Calculated properties

Crystal & Symmetry & Functional & Result & experimental value \\
\hline
La2NiSb & Pnma & r2SCAN & mean density of states in a window of roughly ±0.4 eV centred on E$_F$ 0.735 states/eV per atom; Hill shear modulus 27.58 GPa; E$_{VRH}$ 71.12 GPa; ν$_H$ 0.289; longitudinal acoustic velocity (polycrystalline average) 3.692 km s⁻¹; v$_t$ (polycrystal) 2.010 km s⁻¹ & - \\
NaHg$_2$GaO$_4$ & I-42m & r2SCAN & m$_h$* (harmonic average over directions) 0.324 m_0 & - \\
InAl2GaP3Sb & Ima2 & PET-OMat-S (machine-learned potential) & longitudinal acoustic velocity (polycrystalline average) 5.340 km s⁻¹; v$_t$ (polycrystal) 3.038 km s⁻¹; θ$_D$ from the mean sound velocity 347.0 K & - \\
LiLuS2 & R-3m & HSE06 & a 3.826 Å; lattice parameter c 18.41 Å; mass density 5.250 g cm⁻³; mean nearest-neighbor separation 2.685 Å; shortest Lu nearest-neighbour distance 2.680 Å; distance from Lu to its farthest first-shell neighbor 2.680 Å & a = 3.813, c = 18.41 Å \\